Computed values

cesium thallium arsenide (Cs2TlAs7) (space group P212121) was studied in r²SCAN+rVV10, where its net spin moment equals 0.00 μB per atom. TaO2 (space group Fm-3m) was studied in r²SCAN, from the Fermi surface, where its mean intraband plasma frequency equals 1.90 eV. Within Meep, on r²SCAN with the gap of HSE06, Al3Ga2I9S (space group P1) is found to have an extinction ratio of the wire grid at 193 nm of 51.2 dB and a transmittance of the wire-grid polariser at a wavelength of 193 nm of 28 %. scandium zirconium nitride (Sc3ZrN4) (space group Pm-3m) was studied in G₀W₀@r²SCAN, where its G0W0 electron lifetime at 2 eV equals 7.0 fs, its single-shot GW inelastic MFP of excited electrons at 2 eV equals 5.6 nm and its single-shot GW inelastic MFP of excited electrons at 5 eV equals 1.4 nm. beta-RuP4 (space group P-1) was studied in DFT-r2SCAN, where its volume equals 15.6 Å3/atom. In experiments on it, the volume is 15.44 Å³/atom (diffraction). Within DFT-r2SCAN, BaGaLiMgS4 (space group I-4) is found to have an ε_inf of 4.55, a frequency of the lowest Γ-point optical mode of 99 cm^-1, a wavenumber of the highest vibrational mode at the Brillouin zone center with TO–LO splitting of 410 cm^-1 and an average polar-mode frequency ⟨ω⟩ of 179 cm^-1. Pt2Au4Ga (space group Cmmm) was studied in DFT-r2SCAN, where its crystal density equals 17.96 g/cm^3, its formation energy ΔEcp relative to the most competing phases equals 69 meV/atom, its cohesive energy equals 4.14 eV/atom and its electronic density of states at the Fermi level N(EF) equals 0.22 per eV per atom. Within DFT-r2SCAN, scandium rhodium oxide (Sc2Rh4O9) (space group P-3c1) is found to have a heat of formation of -1.83 eV/atom. FMoO2 (space group P63/m) was studied in r²SCAN+U, where its shear modulus G equals 25 GPa and its Young's modulus equals 57 GPa. GeS (space group Cmc21) was studied in r²SCAN+D4, where its heat of formation equals -0.28 eV/atom. Experiment gives GeS (Pnma) a formation enthalpy of -0.358 eV/atom (298 K). Within DFT-HSE06, B2O5Si (space group P3121) is found to have a calculated band gap Eg of 8.61 eV. Ag2ZnSnS4 (space group I-4) was studied in an optimally tuned hybrid (PBE-based), where its tuned fraction of short-range exact exchange equals 27.1 % and its quadratic spread of the Wannier function used to tune the functional equals 2.19 Å². Within phonons at Γ and the response to a field (r²SCAN), copper gold tantalum selenide (CuAu2TaSe4) (space group P-42m) (temperature: 600, bands: hse06, carriers: electrons, doping: 19) is found to have a low-frequency dielectric constant used as input to AMSET of 7.7 and an effective polar optical phonon energy of 15 meV. The (001) surface of cadmium zinc bromide (CdZnBr4) (space group I41cd) was studied in DFT-r2SCAN, where its E_surf equals 0.15 J m-2. MoO2Cl2 (space group Cc) was studied in DFT-r2SCAN, where its K0 equals 17 GPa. Within r²SCAN+rVV10, barium zirconium telluride (BaZrTe3) (space group P63/mmc) is found to have a crystal density of 5.89 g/cm^3, a formation energy ΔEcp relative to the most competing phases of 85 meV/atom, a cohesive energy of 4.54 eV/atom and an electronic density of states at the Fermi level N(EF) of 0.33 per eV per atom.